DFT results

compound & symmetry & lab value & functional & remark & result \\
\hline
K3InSb2 & Ibam & - & hybrid DFT (HSE06) & - & calculated least direct gap 1.45 eV \\
CsInSb$_{3}$As & No. 1 & - & hybrid DFT (HSE06) & - & calculated least direct gap 1.63 eV \\
HgGaAlGeAs$_{4}$ & No. 7 & - & hybrid DFT (HSE06) & - & calculated least direct gap 0.93 eV \\
CdP2 & I4122 & CdP2 (P43212): band gap 2.02 eV (single crystal, 293 K); CdP2 (α, Pna21): density 4.19 g/cm³ (single crystal, directly measured density) & r²SCANh & - & calculated least direct gap 2.24 eV; density 4.32 g/cm³; energy above competing phases 22 meV/atom \\
WMo3S8 & R3m & - & HSE06+D3 & - & calculated least direct gap 2.18 eV; density 6.06 g/cm³; energy above competing phases 0 meV/atom \\
InGaF$_{6}$ & No. 225 & - & hybrid DFT (HSE06) & - & calculated least direct gap 6.59 eV; calculated band gap with spin-orbit coupling 6.58 eV \\
Rb6PdGe4Cl24 & C2/m & - & hybrid DFT (HSE06) & - & calculated least direct gap 2.98 eV; calculated band gap with spin-orbit coupling 2.84 eV \\
Cs$_{2}$AgNbTe$_{4}$ & No. 5 & - & hybrid DFT (HSE06) & - & calculated least direct gap 1.81 eV; calculated band gap with spin-orbit coupling 1.55 eV \\
zincite (zinc monoxide) & - & band gap 3.4 eV (298 K) & hybrid DFT (HSE06) & - & calculated least direct gap 2.53 eV \\
SrPbNdCoTi$_{2}$O$_{9}$ & No. 158 & - & hybrid DFT (HSE06) & 4f levels left out & calculated least direct gap 3.56 eV; calculated band gap with spin-orbit coupling 3.32 eV \\
Ag$_{2}$CrF$_{6}$ & No. 150 & - & hybrid DFT (HSE06) & - & calculated least direct gap 0.13 eV \\
MnGeO$_{4}$ & No. 47 & - & hybrid DFT (HSE06) & - & calculated least direct gap 2.30 eV; calculated band gap with spin-orbit coupling 2.30 eV \\
Ag2MgTe2 & P42/nmc & - & r²SCAN+rVV10 & - & calculated least direct gap 0.76 eV \\
ScHO & Pnma & - & hybrid DFT (HSE06) & - & calculated least direct gap 3.71 eV; density 3.46 g/cm³; energy above competing phases 24 meV/atom \\
SrGa$_{2}$TiN$_{4}$ & No. 152 & - & hybrid DFT (HSE06) & - & calculated least direct gap 3.84 eV \\
Li$_{2}$AgTaTe$_{4}$ & No. 111 & - & hybrid DFT (HSE06) & - & calculated least direct gap 2.34 eV \\
GaAlTiO5 & Amm2 & - & hybrid DFT (HSE06) & - & calculated least direct gap 4.84 eV; calculated band gap with spin-orbit coupling 4.79 eV \\
Zr$_{3}$TiO$_{8}$ & No. 121 & - & hybrid DFT (HSE06) & - & calculated least direct gap 5.20 eV \\
MgZn$_{4}$S$_{5}$ & No. 44 & - & hybrid DFT (HSE06) & - & calculated least direct gap 3.59 eV \\
TiGe$_{2}$O$_{6}$ & No. 136 & - & hybrid DFT (HSE06) & - & calculated least direct gap 3.27 eV; calculated band gap with spin-orbit coupling 3.27 eV \\
AlOF & Pmn21 & - & DFT (r2SCAN) & - & calculated least direct gap 5.39 eV \\
Cd2AsBr & Pmc21 & - & hybrid DFT (HSE06) & - & calculated least direct gap 1.73 eV \\
Ti$_{5}$WO$_{13}$ & No. 2 & - & hybrid DFT (HSE06) & - & calculated least direct gap 3.69 eV; calculated band gap with spin-orbit coupling 3.63 eV; density 5.18 g/cm³; energy above competing phases 44 meV/atom \\
SrCaCo$_{2}$N$_{2}$ & No. 115 & - & hybrid DFT (HSE06) & - & calculated least direct gap 0.67 eV \\
BaGd2O4 & Pnma & - & hybrid DFT (HSE06) & - & calculated least direct gap 4.68 eV; calculated band gap with spin-orbit coupling 4.66 eV \\
La$_{4}$B$_{6}$O$_{15}$ & No. 15 & - & hybrid DFT (HSE06) & - & calculated least direct gap 6.72 eV; calculated band gap with spin-orbit coupling 6.53 eV \\
CuZn$_{2}$GaTe$_{4}$ & No. 121 & - & hybrid DFT (HSE06) & - & calculated least direct gap 1.70 eV \\
YBiO4 & P2/c & - & hybrid DFT (HSE06) & - & calculated least direct gap 2.21 eV \\
Cu$_{2}$HgTiTe$_{4}$ & No. 111 & - & hybrid DFT (HSE06) & - & calculated least direct gap 1.55 eV \\
As$_{2}$Te$_{3}$ (diarsenic tritelluride) & No. 14 & band gap 1.0 eV & hybrid DFT (HSE06) & - & calculated least direct gap 1.06 eV \\
LiVSe2 & P63/mmc & - & hybrid DFT (HSE06) & - & calculated least direct gap 1.67 eV \\
LaSc$_{2}$RhTe$_{6}$ & No. 36 & - & hybrid DFT (HSE06) & - & calculated least direct gap 1.44 eV; density 5.56 g/cm³; energy above competing phases 72 meV/atom \\